[r2SCAN+rVV10] Mn₂CdBr₆ (P3̄1m), freestanding sheet, 1L: electron band mass = 1.31 mₑ
[AM05] Ga₃ZnLa, (100)-oriented film, ≈9 Å thick, Ga → In substitution at the outermost Ga sites: work function Φ = 3.72 eV
[r2SCAN] Ga₃AgBa (I4mm), neutral point defect Va_Ba, 25-atom supercell: electronic DOS in a window of about ±0.4 eV centered on the Fermi energy = 0.421 states/eV per atom
[HSE06] PtPdTe2Se2 (P21/c), (010) surface, 6.5 Å film: electron affinity (EA) = 5.07 eV
[LDA] (001)-oriented yttrium sesquitelluride surface (Fddd), 6.4 Å slab: electron affinity (EA) = 4.00 eV
[BEEF-vdW] Sr3CoIrO6 (R-3c): electronic DOS in a window of about ±0.4 eV centered on the Fermi energy = 0.475 states/eV per atom, spin polarization near EF = -61.48 %, largest atomic spin magnetic moment = 2.594 μB [measured: ordered moment = 3.6 μB (for Co, 4 K, neutron powder diffraction)]
[r2SCAN+SOC] (010)-oriented Zn₄Ba₃Ge₂ surface (C2/m), 8.8 Å slab: electronic DOS in a window of about ±0.2 eV centered on the Fermi energy = 0.604 states/eV per atom
[HSE06] Zn₂Cd₄S₃Te₃ (P1): theoretical widest gap in the density of states around EF = 0.984 eV, theoretical energy of the lowest unoccupied state relative to the highest occupied state = 0.984 eV
[r2SCAN] SnAlAgSe₄ (Imma), neutral point defect Va_Sn, 28-atom supercell: average displacement of first-nearest-neighbor atoms away from the defect site = -0.039 Å, largest atomic shift in the host crystal = 0.234 Å
[HSEsol] (100)-oriented Ba₂Ca₂SbBiS surface (I4mm), 10.4 Å slab: theoretical minimum direct band gap = 1.329 eV
[PET-OMat-S (machine-learned potential)] Mn₂VAs (Fm3̄m): volume per atom = 11.7 A^3/atom
[r2SCAN] Mo₄BSi (P4/mcc): E_f = -0.30 eV atom⁻¹
[r2SCAN] Al₆NAsSb₄ (C2), neutral point defect Va_Sb (site 1 of 4), 36-atom supercell: theoretical energy of the lowest unoccupied state relative to the highest occupied state = 0.000 eV
[r2SCAN] Zn₂HgCdSe₄ (Pm): bulk modulus K = 57 GPa
[r2SCAN] (001)-oriented rutile vanadium(IV) oxide surface (P4₂/mnm), 4.2 Å slab: electron affinity (EA) = 5.04 eV
[r2SCAN+D3(BJ)-ATM] trivanadium tetrasulfide (P6₃/m), point defect Br_S (4-fold site), sublattice concentration 1/16: electronic DOS in a window of about ±0.4 eV centered on the Fermi energy = 0.453 states/eV per atom
[OFR2] (001)-oriented Rh₄Ir₅ surface (I4/mmm), 5.7 Å slab (remark: doubtful): electronic DOS in a window of about ±0.2 eV centered on the Fermi energy = 1.460 states/eV per atom
[PBEsol] SnGe₃ (I4̄2d), point defect Ga_Sn, sublattice concentration 1/8: energy of substitution = 0.00 eV
[WC] trigonal Te (P3121), (0001) surface, 7.9 Å film (remark: doubtful: it includes the strain energy of another functional's geometry): surface energy σ = 0.70 J m-2
[r2SCAN] (001)-oriented HfCu₂SSe₂ surface (C2/m), 19.9 Å slab: surface energy σ = 0.41 J m-2
[PBEsol] (112̄0)-oriented ZnCdBeTe₃ surface (P3m1), 6.4 Å slab: VBM depth below vacuum = 5.35 eV
[HISS] Mn₃CrV₄ (P4/mmm) (remark: doubtful: the average over energy may be far from the value at the Fermi level itself, and can even change the other way): electronic DOS in a window of about ±0.4 eV centered on the Fermi energy = 0.325 states/eV per atom
[HSE06] In6GaN7 (R-3), O substituting for N (next to 6 In), 7.14% O: theoretical widest gap in the density of states around EF = 0.854 eV, theoretical energy of the lowest unoccupied state relative to the highest occupied state = 0.000 eV
[PET-OMat-S (machine-learned potential)] Zn₃AgCu₂Sr₃ (P6̄2c): E_f = -0.14 eV atom⁻¹